Computed values

compound & space group & case & functional & remark & result & experiment \\
\hline
C6HF5O & Cc & -1% uniaxial strain along [100] & rVV10 & - & V/N 11.0 Å³ per atom & unstrained C6HF5O (Cc): volume = 12.02 Å³/atom (292 K, diffraction) \\
HgPbCs2Cl6 & No. 225 & -2.4% [111] uniaxial strain & TASK & doubtful & me* 0.31 m_e & - \\
Pb2CaS3 & No. 139 & - & GGA-PBEsol & - & single-crystal elastic constant C13 18.43 GPa; single-crystal elastic constant C33 142.2 GPa; single-crystal elastic constant C44 19.58 GPa; Poisson's ratio (Voigt–Reuss–Hill average) 0.268; polycrystalline P-wave velocity 4.115 km s⁻¹; aggregate shear-wave velocity VS 2.317 km s⁻¹ & - \\
LiO & No. 194 & from an initial WZ structure & r²SCAN & - & V/N 9.3 Å³ per atom & - \\
Ga2Sc5C3 & No. 166 & - & MACE-MPA-0 (machine-learned potential) & - & Voigt–Reuss–Hill shear modulus 52.51 GPa; Hill-averaged Young's modulus 129.2 GPa; single-crystal elastic constant C11 165.4 GPa; single-crystal elastic constant C12 59.38 GPa; single-crystal elastic constant C13 39.01 GPa; single-crystal elastic constant C33 125.3 GPa & - \\
Al2Te3 & C2/c & - & r²SCAN & - & average of the 4 shortest interatomic distances from the Te site 2.824 Å & - \\
BaRbCl3 & No. 148 & - & GGA-PBEsol & - & V/N 38.2 Å³ per atom & - \\
TaP & No. 109 & ε = +1.6% along [110], all other strain components zero & LAK & - & strain-induced change in total energy 5.710 meV/atom; uniaxial stress (tension positive) 6.962 GPa & - \\
NiAgI4 & No. 5 & +1.5% shear, axes [010] and [100] & GGA-PBEsol & - & mean nearest-neighbour (NN) spacing 2.511 Å; min. Ni–1NN distance 2.461 Å; maximum distance from Ni to its first-shell neighbors 2.472 Å & - \\
Al4PdSc2Ge2 & No. 139 & - & PET-OMat-S (machine-learned potential) & without LO-TO splitting & top zone-centre optical mode 334 1/cm & - \\
BiP & No. 12 & under an applied pressure of 0.5 GPa & r²SCAN & - & density of states within about 0.2 eV of the Fermi energy 0.231 states/eV per atom & - \\
Si2Te3 & No. 162 & +1.5% shear, axes [1-100] and [11-20] & rev-vdW-DF2 & - & density of states within about 0.2 eV of the Fermi energy 0.355 states/eV per atom; strain-induced change in total energy 0.512 meV/atom; shear stress τ 0.368 GPa & - \\